Calculated properties

GeSi5 [Amm2], Sn_{Ge} defect, 1 in every 12 substituted / PBEsol / computed largest Eg near the Fermi energy 0.208 eV / computed E_LUMO − E_HOMO 0.208 eV
Y3Sc2AlN6 [Cm] / HSE06 / computed largest Eg near the Fermi energy 1.295 eV / computed E_LUMO − E_HOMO 1.295 eV
MgHg2Zn2Te5 [I-4m2] / optB88-vdW / computed largest Eg near the Fermi energy 0.286 eV / computed E_LUMO − E_HOMO 0.286 eV
Cs2Pd2CoS4 [Fmmm], neutral O_{i} defect, supercell of 36 atoms / HSE06 / computed largest Eg near the Fermi energy 1.942 eV / computed E_LUMO − E_HOMO 1.942 eV / net spin magnetisation per cell 4 μB / highest spin magnetic moment among all atomic sites 1.089 μB
RbPtO6I [P312] / SOGGA / computed largest Eg near the Fermi energy 2.157 eV / computed E_LUMO − E_HOMO 2.157 eV
CsRbAuP [Ama2], neutral He_{i} defect, supercell of 32 atoms / r²SCAN0 / computed largest Eg near the Fermi energy 2.426 eV / computed E_LUMO − E_HOMO 2.426 eV
wurtzite GaP [P63mc], Bi substituting for Ga, 6.25% Bi / r²SCAN+D3(BJ)-ATM / computed largest Eg near the Fermi energy 0.935 eV / computed E_LUMO − E_HOMO 0.935 eV; vs experiment: GaP (P63mc): band gap = 2.19 eV (nanostructure, film, 10 K, photoluminescence excitation)
BaZn2Si2O7 [Cmcm], Hg_{Zn} defect, Hg doping level: 25% / HSE06 / computed largest Eg near the Fermi energy 4.330 eV / computed E_LUMO − E_HOMO 4.330 eV
chalcopyrite AISe, Sc_{Ag} defect, 1 in every 10 substituted / B1WC (remark: doubtful: a hybrid seldom loses a moment, so this one has probably kept a false state from its start) / computed largest Eg near the Fermi energy 0.439 eV / net spin magnetisation per cell 0.000 μB / highest spin magnetic moment among all atomic sites 0.000 μB; vs experiment: undoped AgInSe2 (chalcopyrite, I-42d): band gap = 1.24 eV (direct)
MoOBr4 [I4], neutral Br interstitial, 30-atom cell / LDA (remark: doubtful: the run may have ended in a false, metastable or unconverged electronic or spin state) / computed largest Eg near the Fermi energy 0.570 eV
MgCd3O4 [Cmmm], neutral H interstitial, 32-atom cell / HSE06 / computed largest Eg near the Fermi energy 0.954 eV / computed E_LUMO − E_HOMO 0.000 eV
delafossite copper aluminum dioxide [R-3m], Be_{Al} defect, 1 in every 7 substituted / DD-RSH-CAM (remark: doubtful: the run may have ended in a false, metastable or unconverged electronic or spin state) / computed largest Eg near the Fermi energy 0.782 eV / computed E_LUMO − E_HOMO 0.000 eV / highest spin magnetic moment among all atomic sites 0.328 μB
SnGe5Si8 [Cm] / r²SCAN+SOC / computed largest Eg near the Fermi energy 0.406 eV / computed E_LUMO − E_HOMO 0.406 eV
PbSnSTe [P1] / HSE06 (remark: doubtful: the cells may differ in a second way, such as a distortion that only some of them made, so their differences needn't come from the stated change) / computed largest Eg near the Fermi energy 0.817 eV / computed E_LUMO − E_HOMO 0.817 eV
Al3P2As [Cmc21], Sn_{Al} defect (site 2 of 3), 1 in every 36 substituted / LDA / computed largest Eg near the Fermi energy 1.499 eV / computed E_LUMO − E_HOMO 0.000 eV
Zn5SSe3Te [R3m] / HSE06 / computed largest Eg near the Fermi energy 1.356 eV / computed E_LUMO − E_HOMO 1.356 eV
MgZn3S2Se2 [R3m] / HSE06 / computed largest Eg near the Fermi energy 2.651 eV / computed E_LUMO − E_HOMO 2.651 eV
KNa4I5 [Immm] / DD-RSH-CAM / computed largest Eg near the Fermi energy 5.999 eV / computed E_LUMO − E_HOMO 5.999 eV
Ga2Se2Te [I41md], Cr_{Ga} defect, 1 in every 16 substituted / HSE06 / computed largest Eg near the Fermi energy 1.201 eV / computed E_LUMO − E_HOMO 1.201 eV / net spin magnetisation per cell 3 μB / highest spin magnetic moment among all atomic sites 3.224 μB
Zr3GeO8 [I-42m], Re_{Zr} defect (4-fold site), Re doping level: 16.7% / HSE06 / computed largest Eg near the Fermi energy 2.682 eV / computed E_LUMO − E_HOMO 2.682 eV / net spin magnetisation per cell 3 μB
KBrF4 [I4/mcm], Se substituting for F, 1 in 16 / r²SCAN (remark: doubtful) / computed largest Eg near the Fermi energy 1.662 eV
tetragonal tungstia [P4/ncc] / PBEsol+U / computed largest Eg near the Fermi energy 0.922 eV / computed E_LUMO − E_HOMO 0.922 eV; vs experiment: WO3 (P21/c): band gap = 2.8 eV (n-type)
6H-Ba4Ta2O9 [P63/m], Bi_{Ba} defect (site 3 of 3), 1 in every 8 substituted / SCAN / computed largest Eg near the Fermi energy 1.515 eV / computed E_LUMO − E_HOMO 0.799 eV
PdSnSe3 [C2/m] / LDA / computed largest Eg near the Fermi energy 0.473 eV / computed E_LUMO − E_HOMO 0.473 eV
zinc-blende AlP [F-43m], Mo substituting for Al, 1 in 27 / SCAN+rVV10 (remark: doubtful: the moment doesn't fit the electron count, so bands are partly filled on this k-mesh) / computed largest Eg near the Fermi energy 0.917 eV / computed E_LUMO − E_HOMO 0.000 eV; vs experiment: undoped AlP (F-43m): band gap = 2.5 eV (0 K)
ZrP2O6F2 [P-3], neutral V_{P} defect, supercell of 33 atoms / HSE06+D3(BJ) / computed largest Eg near the Fermi energy 3.126 eV / computed E_LUMO − E_HOMO 3.126 eV / highest spin magnetic moment among all atomic sites 1.293 μB
Zn6S3SeTe2 [Cm], neutral V_{Zn} defect (site 3 of 6), supercell of 24 atoms / r²SCAN / computed largest Eg near the Fermi energy 1.804 eV / computed E_LUMO − E_HOMO 0.000 eV
Ba2LaTaO6 [R-3], Ce_{Ba} defect, Ce doping level: 12.5% / HISS (remark: doubtful) / computed largest Eg near the Fermi energy 3.726 eV / net spin magnetisation per cell 2 μB
SiAsS, neutral As-on-S antisite in a sheet, 36-atom cell / HSE12s / computed largest Eg near the Fermi energy 1.383 eV / computed E_LUMO − E_HOMO 1.383 eV / net spin magnetisation per cell 1 μB / highest spin magnetic moment among all atomic sites 0.381 μB
galena (lead monosulfide) [Fm-3m], Pd_{Pb} defect, 1 in every 16 substituted / LAK / computed largest Eg near the Fermi energy 0.874 eV / computed E_LUMO − E_HOMO 0.000 eV; vs experiment: undoped PbS (Fm-3m): band gap = 0.4 eV (bulk)
ScZn2SbO6 [R3], neutral V_{Sc} defect, supercell of 40 atoms / HSE06 / computed largest Eg near the Fermi energy 3.095 eV / computed E_LUMO − E_HOMO 0.362 eV / net spin magnetisation per cell 3 μB / highest spin magnetic moment among all atomic sites 0.453 μB
In5Ga3Se5S3 [P3m1], Sb_{S} defect (site 1 of 3), 1 in every 9 substituted / HISS / computed largest Eg near the Fermi energy 0.700 eV / computed E_LUMO − E_HOMO 0.538 eV / net spin magnetisation per cell 1 μB / highest spin magnetic moment among all atomic sites 0.279 μB